post-perovskite MgGeO3 (Cmcm) | DFT-HSE06 | calculated energy gap 4.81 eV; vs expt.: MgGeO3 (Pbca): optical gap = 5.68 eV (polycrystal, 295 K, diffuse reflectance)
paraelectric BaAl2O4, As_O (5-fold site), with 3.12% arsenic | DFT-r2SCAN | net μ_spin per cell 1 Bohr magnetons | maximum local spin moment 0.438 Bohr magnetons
Cu-In compound Cu3In (I4/mmm) | DFT-PBEsol | E_form 0.02 eV atom⁻¹
YZr3N4 (Cmmm), neutral Zr vacancy (site 1 of 2), 32-atom cell | DFT-r2SCAN | average outward relaxation of the first-neighbor shell around the defect 0.108 Å | maximum host-atom displacement 0.135 Å
MgHgTe2 (magnesium mercury telluride) (P3m1), Ag_Mg, 1 in every 9 substituted | DFT (LDA) (remark: doubtful: it includes the strain energy of another functional's geometry) | ΔE_sub 2.44 eV
Ti2Pt2NiCuAl2 (P-4m2), Mn_Cu, 1 in every 4 substituted | r2SCAN+rVV10 (remark: doubtful: it includes the strain energy of another functional's geometry) | ΔE_sub 0.03 eV
ScHfN2 (scandium hafnium nitride) (P4/mmm), (110) slab, t_film = 11.2 Å | DFT-PBEsol | specific surface energy 1.66 J/m2
Ti-Cu-Al compound TiCu2Al4 (R3m) | rev-vdW-DF2 | density of electronic states g(E) within roughly 0.2 eV on either side of the Fermi level 0.496 states/eV per atom
chalcopyrite CuAlTe2, Ir_Cu, 1 in every 8 substituted | DFT-r2SCAN | unit-cell parameter a 6.028 Å | c lattice constant 12.08 Å | doped-site bond distance d_avg, averaged over the 4 nearest neighbours 2.573 Å | lattice volume change on a per-atom basis 0.020 %
CaRh3O4 (calcium rhodium oxide) (Pm-3n), Vac_Rh[0], calculated in a cell of 32 atoms | HISS (remark: doubtful: the average over energy may be far from the value at the Fermi level itself, and can even change the other way) | density of electronic states g(E) within roughly 0.4 eV on either side of the Fermi level 0.395 states/eV per atom
BaIrO3 (C2/c), Br substituting for O (site 5 of 5), 1 in 18 | optPBE-vdW | density of electronic states g(E) within roughly 0.4 eV on either side of the Fermi level 0.569 states/eV per atom
Pt-Sn compound Pt5Sn2 (P4/mmm) | DFT-r2SCAN | density of electronic states g(E) within roughly 0.4 eV on either side of the Fermi level 0.253 states/eV per atom
Pt-Ni compound Pt5Ni4 (C2/m), (100) slab, t_film = 8.0 Å | DFT-HSE06 | calculated energy gap 0.00 eV
CoPt3 (R-3m) | r2SCAN+rVV10 | density of electronic states g(E) within roughly 0.2 eV on either side of the Fermi level 0.947 states/eV per atom | average vF 4.564 10⁵ m/s | near-EF spin polarization -30.59 % | maximum local spin moment 2.206 Bohr magnetons; vs expt.: CoPt3 (Pm-3m): ordered moment = 1.64 μB (for Co, polarized neutron diffraction)
Zn2GaNO2 (Cmc21), (100) slab, t_film = 9.6 Å | DFT-HSE06 | average nearest-neighbor distance ⟨dNN⟩ 1.911 Å | height difference between the highest and lowest nuclei in the film 7.838 Å | min. internuclear distance 1.875 Å
InGa7PSb7 (Cm), Al substituting for Ga (site 6 of 7), 1 in 14 | DFT-PBEsol | calculated ε(lowest unoccupied) − ε(highest occupied) 0.064 eV
FeNb2O6 (iron niobium oxide) (C2/m) | SevenNet-0 (machine-learned potential) | lowest ω_opt(Γ) (< 0 if imaginary) 81.68 cm^-1
MgVF6 (R-3), neutral Mg vacancy, 32-atom cell | DFT-PBEsol | density of electronic states g(E) within roughly 0.4 eV on either side of the Fermi level 0.308 states/eV per atom | near-EF spin polarization 93.39 % | net μ_spin per cell 2 Bohr magnetons | maximum local spin moment 0.730 Bohr magnetons
CdHgZn2S3Se (Cm) | SOGGA11 | volume 25.1 Å³/atom
CuBC4N4 (P-43m), Ga substituting for C, 1 in 16 | DFT-HSE06 | calculated ε(lowest unoccupied) − ε(highest occupied) 2.381 eV | net μ_spin per cell 1 Bohr magnetons | maximum local spin moment 0.394 Bohr magnetons
TiWSi4 (C2/m) | PET-OMat-S (machine-learned potential) (remark: without LO-TO splitting) | highest Γ-point phonon frequency 429 cm^-1
YMnGeO5 (P-1), Sb_Ge, 1 in every 4 substituted | DD-r2SCANH | calculated width of the largest electronic gap close to EF 3.128 eV | calculated ε(lowest unoccupied) − ε(highest occupied) 3.128 eV | net μ_spin per cell 1 Bohr magnetons | maximum local spin moment 4.349 Bohr magnetons
InAl4N2P3 (R3m), (11-20) surface, 5.5 Å film | DFT-PBEsol | ionization energy 5.28 eV
SrCuBiSe3 (strontium copper bismuth selenide) (P21/m), (010) slab, t_film = 8.2 Å | DFT-HSE06 | EA 3.16 eV
Cu11Al (P-62m), Au substituting for Cu (site 4 of 4), 1 in 33 | DFT-PBEsol | ΔE_sub -0.05 eV
HgIn2PbI2Cl2 (Cm) | DFT-r2SCAN | average electron effective mass 0.40 mₑ
SrCaMgP2 (strontium calcium magnesium phosphide) (Cmc21) | OFR2 | calculated energy gap 1.25 eV
Sc2InS (scandium indium sulfide) (R3m), (11-20) slab, t_film = 8.8 Å | DFT-r2SCAN | workfunction 2.91 eV
In2BiO5 (indium bismuth oxide) (C2/c) | DFT-PBEsol (remark: doubtful: the cells may differ in a second way, such as a distortion that only some of them made, so their differences needn't come from the stated change) | calculated energy gap 0.00 eV
Ag2ZnSiS4 (Pc), Bi_S (site 4 of 4), 1 in every 16 substituted | DFT-r2SCAN | net μ_spin per cell 1 Bohr magnetons | maximum local spin moment 0.241 Bohr magnetons
Ni3Sb (nickel antimonide) (I4/mmm), (100) slab, t_film = 7.3 Å | HISS | workfunction 4.68 eV
Rb2In2As2O (C2/m), N substituting for O, 1 in 4 | DD-r2SCANH | calculated width of the largest electronic gap close to EF 1.353 eV | calculated ε(lowest unoccupied) − ε(highest occupied) 1.353 eV | net μ_spin per cell 1 Bohr magnetons | maximum local spin moment 0.577 Bohr magnetons